DFT results

## chromium thiophosphate (CrPS4) [C2/m, No. 12], Sb-on-P substitution, 1 in 6
DD-RSH-CAM results
calculated max. energy gap near E_F: 2.176 eV
calculated gap between the highest occupied and lowest unoccupied levels: 2.176 eV
M_tot per cell: 18 μB
maximum local spin moment: 3.025 μB
observed: undoped CrPS4 (C2/m): optical gap 1.4 eV (optical absorption edge)